First-principles data

Within GGA-PBEsol, Ru2Pt2PdMn2Ni in C2/m, monoclinic (on the lattice of Fe2Pt2PdMn2Ni) is found to have an isotropic aggregate VP of 5.656 km s⁻¹, a transverse sound velocity vt of the polycrystalline aggregate of 3.119 km s⁻¹ and an elastic-constant Debye temperature TD of 439.4 K.
Within r²SCAN, Ta3WB3 in R3m, rhombohedral (+2.25% uniaxial strain along [0001]) is found to have an atomic volume of 13.0 Å³/atom.
Within GGA-PBEsol, Cd2TaN3 in C2/m, monoclinic (+2.4% uniaxial strain along [100]) is found to have an energy relative to the unstrained structure of 4.141 meV/atom and a σ_uniaxial (tensile > 0) of 4.335 GPa.
CdInSbS in R3m, rhombohedral was studied in BLYP, where its lowest zone-center optical phonon frequency (negative if imaginary) equals 38.80 cm^-1.
Pd2Ga3 in P63/mmc was studied in PET-OMat-S (machine-learned potential), where its atomic volume equals 17.8 Å³/atom.
HfTi4N5 in I4/mmm, tetragonal was studied in HSE06, where its C33 equals 567.7 GPa, its C44 equals 165.8 GPa, its Hill-averaged Poisson ratio equals 0.232, its isotropic aggregate VP equals 8.634 km s⁻¹, its transverse sound velocity vt of the polycrystalline aggregate equals 5.099 km s⁻¹ and its elastic-constant Debye temperature TD equals 784.5 K.
Within r²SCAN, ZrSiO4 (zirconium orthosilicate) in R-3m, rhombohedral is found to have an atomic volume of 9.4 Å³/atom. As measured, ZrSiO4 (I41/amd) has a volume of 10.97 Å³/atom (diffraction).
Within mBEEF, Ir2AgCu3Al2 in R3m, rhombohedral (+2% biaxial strain in the (0001) plane, other dimensions held) is found to have a calculated VBM–CBM gap of 0.00 eV.
Mg4La4Li3CdIn4 in P-43m, cubic was studied in r²SCAN, where its compression modulus equals 44 GPa.
Ga7N3As4 in R3m, rhombohedral (at 4 GPa) was studied in r²SCAN, where its a-axis lattice constant equals 3.617 Å, its cell parameter along the c axis equals 62.59 Å, its mass density equals 5.828 g/cm^3, its average nearest-neighbor distance equals 2.136 Å, its min. N–1NN distance equals 1.918 Å and its distance from N to its farthest first-shell neighbor equals 2.152 Å.
Mg3HgZnS5 in R3m, rhombohedral was studied in SevenNet-0 (machine-learned potential) (remark: without LO-TO splitting), where its highest-frequency Γ mode without LO–TO splitting equals 344 cm^-1.
Within r²SCAN, YScZnIn in P4_2/mmc, tetragonal is found to have a mass density of 5.746 g/cm^3 and an average nearest-neighbor distance of 3.089 Å.
chalcopyrite zinc silicon diphosphide in I-42d, tetragonal was studied in LDA, where its calculated VBM–CBM gap equals 1.19 eV. Experiment gives ZnSiP2 (I-42d) a band gap of 2.1 eV (chalcopyrite, earlier experiments on single crystals).
Ni2Cu2Sn3 in Amm2, orthorhombic was studied in PET-OMat-S (machine-learned potential) (remark: without LO-TO splitting), where its highest-frequency Γ mode without LO–TO splitting equals 215 cm^-1.
Within PET-OMat-S (machine-learned potential), Zn2Ge3 in C2/m, monoclinic is found to have a compression modulus of 61 GPa.
Ga2Al2N3Sb in R3m, rhombohedral was studied in PET-MAD-S 1.6 (machine-learned potential), where its formation enthalpy equals -0.64 eV per atom.
CoIrNiAl in Pmmm, orthorhombic was studied in MS-B86bl, where its atomic volume equals 12.3 Å³/atom.
LaLiGa in P6_3/mmc, hexagonal was studied in LDA, where its electronic DOS in a window of about ±0.2 eV centered on the Fermi energy equals 0.827 states/eV per atom.
Within MACE-MPA-0 (machine-learned potential), double perovskite La2ZnIrO6 is found to have an atomic volume of 13.0 Å³/atom.
SrCaF4 in Cmcm was studied in HSE06, where its calculated VBM–CBM gap equals 7.44 eV.
rutile NiF2 in P42/mnm was studied in GGA-PBEsol (remark: not the ground state), where its harmonic mean of the directional hole effective masses equals 3.994 mₑ and its largest local magnetic moment (spin contribution) equals 1.717 Bohr magnetons. Experimentally, it has an ordered moment of 2 μB (rutile, for Ni).
tetragonal dimolybdenum boride in I4/mcm, tetragonal (+0.5% biaxial strain in the (001) plane) was studied in PET-OMat-S (machine-learned potential), where its energy relative to the unstrained structure equals 0.738 meV/atom and its direction-averaged in-plane stress σip (positive for tension) equals 1.917 GPa.
LaYO3 in Imma was studied in r²SCAN, where its atomic volume equals 15.5 Å³/atom.
Within EAM (force field), Co5PtAl6 in Cmmm (remark: without LO-TO splitting) is found to have a highest-frequency Γ mode without LO–TO splitting of 333 cm^-1.
C10H18Br2N4S2Sn in P-1 was studied in PET-OMat-S+D3(BJ) (machine-learned potential) (remark: without LO-TO splitting), where its highest-frequency Γ mode without LO–TO splitting equals 3266 cm^-1.
Within PET-OMat-S (machine-learned potential), RuNi4 in Immm, orthorhombic is found to have a compression modulus of 214 GPa.
Ni8As2P in C2/m was studied in GGA-PBEsol, where its atomic volume equals 11.2 Å³/atom.
Within r²SCAN+SOC, Hf3Ga3Al2 in Pmmm, orthorhombic is found to have an electronic DOS in a window of about ±0.2 eV centered on the Fermi energy of 0.432 states/eV per atom.
Within LDA, Rb3KCu2Sb2 in Pm, monoclinic (-3.6% uniaxial strain along [100]) is found to have a calculated VBM–CBM gap of 0.98 eV.
SrBa3Au4 in P3m1, trigonal was studied in LDA, where its electronic DOS in a window of about ±0.2 eV centered on the Fermi energy equals 0.629 states/eV per atom.
Within WC, Y2CoMnO6 in R-3, rhombohedral is found to have an electronic DOS in a window of about ±0.2 eV centered on the Fermi energy of 0.202 states/eV per atom, a spin polarisation in the vicinity of the Fermi level of 89.76 % and a largest local magnetic moment (spin contribution) of 2.883 Bohr magnetons.
Within GFN1-xTB (tight binding), Ga7P6Sb in R3m, rhombohedral is found to have an atomic volume of 23.3 Å³/atom.